formula, symmetry, case, functional, remark, result, expt.
MnNiP, P-62m, (0001) in-plane biaxial strain of -1.6%, DFT (PBE), -, strain perpendicular to the (0001) plane 1.604 %, -
Ge4S3Se, -, sheet, HSE06 hybrid DFT, -, computed VBM–CBM gap 1.78 eV, -
S5SnW, C2, +3% [010]/[100] shear strain, DFT (PBEsol), "doubtful: the cells may differ in a second way, such as a distortion that only some of them made, so their differences needn't come from the stated change", average nearest-neighbor distance ⟨d_NN⟩ 2.289 Å; distance from tin to the closest atom in its first coordination shell 2.398 Å; distance from tin to the furthest atom in its first coordination sphere 2.458 Å, -
AlB2 (aluminum diboride), P6/mmm, -, r2SCAN meta-GGA, without LO-TO splitting, ω_max(Γ) 1001 1/cm, "highest zone-centre phonon = 980 cm⁻¹ (hexagonal AlB2-type, Raman scattering)"
Li2Sr6SbAsO12, R-3, "+1.6% biaxial strain in the (11-20) plane, other dimensions held", HSE06@PBE, -, computed VBM–CBM gap 4.68 eV, -
GeO8SiSn2, Immm, -, DFT (PBE), -, a-axis length 6.068 Å; lattice constant b 6.433 Å; unit cell dimension c 6.566 Å; density ρ 6.040 g cm⁻³; average nearest-neighbor distance ⟨d_NN⟩ 1.881 Å; distance from germanium to the closest atom in its first coordination shell 1.859 Å, -
La2O7TaY, Cmmm, -, RPBE, doubtful, effective mass of electrons 0.94 m₀, -
ZrSnSe4, -, sheet, optB88-vdW, -, computed VBM–CBM gap 0.00 eV, -
Zn3PAs, Cmme, at 4 GPa, r2SCAN meta-GGA, -, density of electronic states g(E) within roughly 0.2 eV on either side of the Fermi level 0.118 states/eV per atom, -
C7GeSi6Sn2, P3m1, (0001) in-plane biaxial strain of +2.4%, DFT-LDA, -, atomic volume 13.1 Å3/atom, -
CdS2Zn, P-4m2, (110) in-plane biaxial strain of +1%, Stillinger-Weber (force field), -, E_strain 1.409 meV atom⁻¹; average in-plane stress (tensile positive) 1.006 GPa, -
CsCl-type NbRu, -, -, r2SCAN meta-GGA, -, atomic volume 15.8 Å3/atom, volume = 16.14 Å³/atom (diffraction)
Mn2Te3Zn, P-3m1, uniaxially strained by -1.5% along [0001], MACE-MPA-0 (machine-learned potential), -, atomic volume 24.1 Å3/atom, -
antiferrodistortive STO, -, -, DFT (PBE), -, a-axis length 5.555 Å; unit cell dimension c 7.893 Å; density ρ 5.003 g cm⁻³; average nearest-neighbor distance ⟨d_NN⟩ 2.111 Å, "a = 5.507, c = 7.796 Å (50 K); SrTiO3 (Pm-3m): density = 5.13 g/cm³ (specific gravity)"
Al5InAs3P3, P1, +1.2% uniaxial strain along [100], PBE0@PBE, -, computed smallest direct gap 2.934 eV, -
AsB3GaN3, Pmm2, -, GFN1-xTB (tight binding), without LO-TO splitting, ω_max(Γ) 1166 1/cm, -
Sb4Se3Te3, -, "sheet, +1.5% uniaxial strain along a shortest lattice vector", LAK, -, ionization energy 5.25 eV, -
Ag5InSn2, Pmm2, at p = 2 GPa, DFT (PBE), -, atomic volume 20.0 Å3/atom, -
HfZrN2, Cm, -, rSCAN, doubtful: it includes the strain energy of another functional's geometry, total energy with respect to the C2/m configuration with 50% unlike-atom pairs -0.543 meV atom⁻¹, -
MgO6Sn2Zn, R3, -, MACE-MPA-0+D3(BJ) (machine-learned potential), -, bulk elastic modulus 159 GPa, -
GeSiSn, Imm2, uniaxially strained by +2% along [100], r2SCAN meta-GGA, -, atomic volume 25.8 Å3/atom, -
CsCl-type LaHg, Pm-3m, -, DFT-LDA, without LO-TO splitting, ω_max(Γ) 84 1/cm, -
HfSi4Ti3, Pmmm, (001) in-plane biaxial strain of -0.5%, DFT (PBE), -, distance from hafnium to the furthest atom in its first coordination sphere 2.913 Å; strain perpendicular to the (001) plane 0.439 %, -
TiPt2Se6, P-3m1, -2.4% biaxial strain in the (0001) plane, PBE+D3(BJ), -, a-axis length 3.598 Å; unit cell dimension c 16.12 Å; density ρ 8.375 g cm⁻³; average nearest-neighbor distance ⟨d_NN⟩ 2.517 Å; distance from titanium to the closest atom in its first coordination shell 2.568 Å; distance from titanium to the furthest atom in its first coordination sphere 2.568 Å, -
Ag5CuSn2, Pm, -, DFT (PBE), doubtful: it includes the strain energy of another functional's geometry, ΔH_f 0.03 eV/atom, -
OTe8, C2, -, DFT (PBEsol), -, m_h* (harmonic average over directions) 0.811 m₀; Hill shear modulus 17.53 GPa; polycrystalline Young's modulus (Hill) 45.04 GPa; ν_H 0.285; polycrystalline longitudinal sound velocity 2.973 km s⁻¹, -
Se2SiTa2, -, 2D form, PBE+rVV10L, -, density of electronic states g(E) within roughly 0.2 eV on either side of the Fermi level 0.341 states/eV per atom, -
Ge4Si3Sn, P-43m, -, r2SCAN meta-GGA, -, lowest Γ-point phonon frequency excluding acoustic modes (imaginary reported as negative) 78.97 1/cm, -
Ge2V2Te5, P-3m1, P-3m1 order with 0% unlike pairs, DFT (PBEsol), doubtful: it includes the strain energy of another functional's geometry, ΔH_f -0.03 eV/atom, -
Al4GaInSb6, P3m1, -, DFT (PBE), -, elastic stiffness constant C33 92.60 GPa; elastic stiffness constant C44 23.71 GPa, -
ReSe4Ti, P-6m2, -, r2SCAN meta-GGA, -, density of electronic states g(E) within roughly 0.2 eV on either side of the Fermi level 0.471 states/eV per atom; degree of spin polarisation around E_F 67.18 %; maximum local spin moment 0.631 Bohr magnetons, -
Mo3N4Ta3, P4mm, uniaxially strained by +1% along [110], SevenNet-0 (machine-learned potential), without LO-TO splitting, ω_max(Γ) 562 1/cm, -